Calculated properties

formula  space group  system  functional  remark  result  observed
monoclinic Ti3Se4  C2/m, #12  dilute Mn solute  DFT (r2SCAN)  it replaces Ti; with a chemical potential of -1.29 eV for the replaced atom  heat of solution with respect to the pure elemental solute -0.62 eV  -
Sr3AlAs3  Cmce  (001) surface, ending in Sr over 2 Sr, from the bulk band edges  hybrid DFT (HSE06)  -  electron affinity 2.10 eV  -
orthorhombic Cu2Cr3HfS8  Pmna, #53  neutral hafnium vacancy defect, hafnium chemical potential at its upper limit  DFT (r2SCAN)  -  defect formation energy 7.56 eV  -
orthorhombic Sr3Al2Ge2  Immm, #71  (013) surface, terminated by Sr over Al  DFT (r2SCAN)  -  surface energy per unit area 0.86 J m⁻²  -
kesterite Ag2ZnGeS4  I-4, #82  germanium-on-zinc antisite  r2SCAN with HSE06 band edges  further charges may be stable  transition level (+2/0) above Ev 1.03 eV; transition level (+2/0) below Ec 1.13 eV  -
orthorhombic NiCoTe2  Ibam, #72  -  r2SCAN+rVV10  -  E_form -0.08 eV/atom  -
InGaZnO4  P2/m  Sn on Ga's site, an ordered alloy  hybrid DFT (HSE06)  shallow levels aren't counted  sole stable charge state q 1 e  -
stannite Ag2CdGeSe4  I-42m  N on Se's site  r2SCAN+rVV10 with HSE06 band edges  -  unpaired-electron count n_unp at a net charge of 0 1; unpaired-electron count n_unp at a net charge of -1 0.00  -
Ba2(O2)F2  C2/m  (110) surface, ending in BaF over O, from the bulk band edges  DFT (r2SCAN)  -  ionisation energy 2.84 eV  -
triclinic BaAl2(P2O7)2  P-1, #2  barium vacancy defect, defect formation energy minimized over growth conditions  r2SCAN with HSE06 band edges  -  formation energy in the +2 charge state with the Fermi level at the valence band maximum 4.10 eV; formation energy in the 0 charge state with the Fermi level at the valence band maximum 3.79 eV; formation energy in the -1 charge state with the Fermi level at the valence band maximum 4.05 eV; formation energy in the -2 charge state with the Fermi level at the valence band maximum 6.38 eV  -
orthorhombic calcium stannate (CaSnO3)  Imma, #74  (101) surface, terminated by O over Sn2O2, from the bulk band edges  DFT (r2SCAN)  -  ionisation energy 6.23 eV  CaSnO3 (Pnma): ionisation energy 8.305 eV (film, 12 nm, in situ UPS)
tetragonal AgHg2InTe4  I-42m, #121  neutral silver vacancy defect, silver chemical potential at its upper limit  r2SCAN+rVV10  -  ΔEf without atomic relaxation 0.76 eV  -
MoSb2O6  P-1  (1-10) surface, ending in O over MoSb2, O and 2 O  DFT (r2SCAN)  -  change in distance of the outermost O atoms from the slab midplane on relaxation 0.30 Å  -
triclinic C5H10N7NaO2  P-1, #2  (101) surface, terminated by H2O over N, from the bulk band edges  r2SCAN+rVV10  -  ionisation energy 7.15 eV  -
Ni0.733Fe0.267Al  Pm-3m  random alloy  DFT (r2SCAN)  -  E_form -0.55 eV/atom  -
monoclinic potassium hexaiodotellurate (K2TeI6)  P2_1/c, #14  strontium on the potassium site  r2SCAN+rVV10 with HSE06 band edges  further charges may be stable  unpaired-electron count n_unp at a net charge of +1 0.00; unpaired-electron count n_unp at a net charge of 0 1  -
Ta12MoO33  C2  neutral O vacancy, site 2b at 0 -0.0 0.5, O-rich  DFT (r2SCAN)  -  ΔEf without atomic relaxation 6.99 eV  -
tetragonal ordered Mg0.5Zn0.5Se  I-42d, #122  selenium self-interstitial, defect formation energy minimized over growth conditions  r2SCAN+rVV10 with HSE06 band edges  -  formation energy in the +2 charge state with the Fermi level at the valence band maximum 1.04 eV; formation energy in the +1 charge state with the Fermi level at the valence band maximum 1.32 eV; formation energy in the 0 charge state with the Fermi level at the valence band maximum 1.65 eV; formation energy in the -1 charge state with the Fermi level at the valence band maximum 4.60 eV; formation energy in the -2 charge state with the Fermi level at the valence band maximum 7.86 eV  -
rhombohedral BiInTe2  R3m, #160  tin on the bismuth site, defect formation energy minimized over growth conditions  r2SCAN+rVV10 with HSE06 band edges  The perfect crystal gains by a distortion that a defect or a carrier set off in another calculation, so it is probably unstable at 0 K, and these numbers are for the undistorted form  formation energy in the 0 charge state with the Fermi level at the valence band maximum -0.03 eV; formation energy in the -1 charge state with the Fermi level at the valence band maximum -0.02 eV  -
half-Heusler MgNiBi  -  -  DFT (r2SCAN)  -  Fermi-level density of states g(EF) in the presence of SOC 0.45 per eV per atom  -
KCuNpS3  Cmcm  (001) surface, ending in KCuS over S, from the bulk band edges  DFT (r2SCAN)  -  ionisation energy 4.55 eV  -
Hf0.762Y0.238NiAl  P-62m, #189  random alloy  DFT (r2SCAN)  -  E_form -0.64 eV/atom  -
wurtzite-stannite copper zinc germanium sulfide  -  zinc vacancy defect, defect formation energy minimized over growth conditions  r2SCAN with HSE06 band edges  further charges may be stable  defect formation energy with EF halfway between the VBM and CBM 0.74 eV  -
Y2WO6  P212121  (001) surface, ending in O over O, from the bulk band edges  DFT (r2SCAN)  -  electron affinity 4.21 eV  -